{"compound": "zinc silicate (Zn2SiO4)", "space_group": "I-42d, no. 122", "method": "r2SCAN, of the electrons alone, at long wavelengths", "birefringence": 0.020, "refractive index": 1.794, "lab value": "Zn2SiO4 (rhombohedral, R-3): size of the birefringence = 0.02; Zn2SiO4 (β): refractive index = 1.7 (at 589 nm, mean index)"}
{"compound": "K3Ti3Bi5Te", "space_group": "P-6m2, no. 187", "method": "r2SCAN+rVV10", "volume [Å³/atom]": 31.5}
{"compound": "YbFe3NiSb12", "space_group": "R-3, no. 148", "method": "DFT (r2SCAN)", "bulk modulus [GPa]": 92}
{"compound": "ordered YSe0.75S0.25", "space_group": "R-3m, no. 166", "method": "anisotropic Eliashberg theory in r2SCAN", "superconducting temperature by anisotropic Eliashberg theory in r2SCAN, with any correction for spin-orbit coupling [K]": 1.7}
{"compound": "NdCrB4", "space_group": "Pbam", "system": "(041) surface", "method": "DFT (r2SCAN)", "work function [eV]": 3.69}
{"compound": "NiNb4Te4", "space_group": "Pbam, no. 55", "method": "r2SCAN+rVV10", "formation energy [eV/atom]": -0.48}
{"compound": "Mg3TeSe2", "space_group": "Cc", "method": "r2SCAN+rVV10", "bulk modulus [GPa]": 46}
{"compound": "scheelite-type RbOsO4", "method": "DFT (r2SCAN)", "magnetic moment [μB/atom]": 0.00}
{"compound": "Sc3S4", "space_group": "C2/m, no. 12", "method": "a learned potential, harmonic, on a structure that the potential relaxed and DFT didn't", "lowest optical phonon at Γ (negative if imaginary) by a learned potential [cm⁻¹]": 148, "highest phonon at Γ without the LO shift by a learned potential [cm⁻¹]": 357, "lowest phonon among the waves that double the cell (negative if imaginary) by a learned potential [cm⁻¹]": 65, "most imaginary phonon (negative, or 0 if there is none) by a learned potential [cm⁻¹]": 0, "top of the phonon spectrum by a learned potential [cm⁻¹]": 367, "mean phonon frequency by a learned potential [cm⁻¹]": 239}
{"compound": "CoSeO4·H2O", "space_group": "C2/c", "method": "r2SCAN+U", "magnetic moment [μB/atom]": 0.00}
{"compound": "rock-salt hafnium nitride", "space_group": "Fm-3m, no. 225", "method": "DFT (r2SCAN)", "contrast of the reflectance between polarisations at 633 nm [points]": 0, "mean ε2 of the transitions between bands from 800 to 2500 nm": 1.5, "mean absorption of a small sphere in water from 700 to 1350 nm [μm² per μm³]": 0.5, "mean absorption of a small sphere in water from 400 to 700 nm [μm² per μm³]": 66.1}
{"compound": "RhGa6", "space_group": "C2/c, no. 15", "system": "(11-1) surface plane", "method": "DFT (r2SCAN)", "surface energy [J/m2]": 0.69}
{"compound": "ZnGaAlO4", "space_group": "Imma, no. 74", "method": "Boltzmann equation in the hybrid HSE06", "share of the lattice thermal conductivity that is tunnelling between modes at 300 K by the Boltzmann equation in HSE06 [%]": 1.92, "ratio of the best direction's lattice thermal conductivity to the worst's at 300 K by the Boltzmann equation in HSE06": 1.06, "lattice thermal conductivity in HSE06 at 300 K in the worst direction [W/(m K)]": 23.0, "mean width of the phonons, as a share of their frequency, at 300 K by the Boltzmann equation in HSE06 [%]": 1.25, "mean lattice thermal conductivity at 300 K by the Boltzmann equation in HSE06 [W/(m K)]": 23.69}
{"compound": "magnesium tungstate (MgWO4)", "space_group": "P-1, no. 2", "method": "r2SCAN+U", "calculated least direct gap [eV]": 3.98, "calculated band gap with spin-orbit coupling [eV]": 3.46, "lab value": "MgWO4 (P2/c): optical gap = 4.17 eV (at an unstated temperature, by ultraviolet–visible spectroscopy, on a sample made by solid-state reaction), band gap = 4.95 eV (77 K, excitation threshold of thermally stimulated luminescence)"}
{"compound": "ordered Mg0.2Zn0.8Te", "space_group": "P3m1, no. 156", "method": "r2SCAN+rVV10", "shear modulus [GPa]": 21, "Young's modulus [GPa]": 55}
{"compound": "BaSnSeS2", "space_group": "Pnma", "method": "DD-RSH-CAM with spin-orbit coupling", "calculated excess of the least direct gap over the band gap by DD-RSH-CAM [eV]": 0.45}
{"compound": "Ca2Ge3Cl2F12", "space_group": "P1, no. 1", "method": "r2SCAN+rVV10", "volume [Å³/atom]": 16.2}
{"compound": "Ni5Be3GeSi", "space_group": "R3m, no. 160", "method": "DFT (r2SCAN)", "density [g/cm³]": 7.07, "cohesive energy [eV/atom]": 4.73, "states at Fermi level [per eV per atom]": 0.457}
{"compound": "Rb2GeBr6", "space_group": "Fm-3m, no. 225", "method": "r2SCAN+rVV10", "shear modulus [GPa]": 9, "Young's modulus [GPa]": 24}
{"compound": "BaGa3AlThN6", "space_group": "P1, no. 1", "method": "an optimally tuned hybrid (PBE-based)", "tuned share of exact exchange at short range [%]": 18.4, "spread of the Wannier function that it's tuned on [Å²]": 2.22}
{"compound": "SrPb2", "space_group": "P-3m1, no. 164", "method": "DFT (r2SCAN)", "density [g/cm³]": 7.92, "energy above competing phases [meV/atom]": 28, "cohesive energy [eV/atom]": 2.99, "states at Fermi level [per eV per atom]": 0.07}
{"compound": "PmNi3Ge2", "space_group": "P6/mmm, no. 191", "method": "DFT (r2SCAN)", "formation energy [eV/atom]": -0.51}
{"compound": "copper(I) iodide (CuI)", "space_group": "C2/m, no. 12", "method": "r2SCAN+rVV10", "magnetic moment [μB/atom]": 0.00}
{"compound": "MgHgCd2S4", "space_group": "I-42m, no. 121", "method": "hybrid DFT (HSE06)", "calculated least direct gap [eV]": 2.18}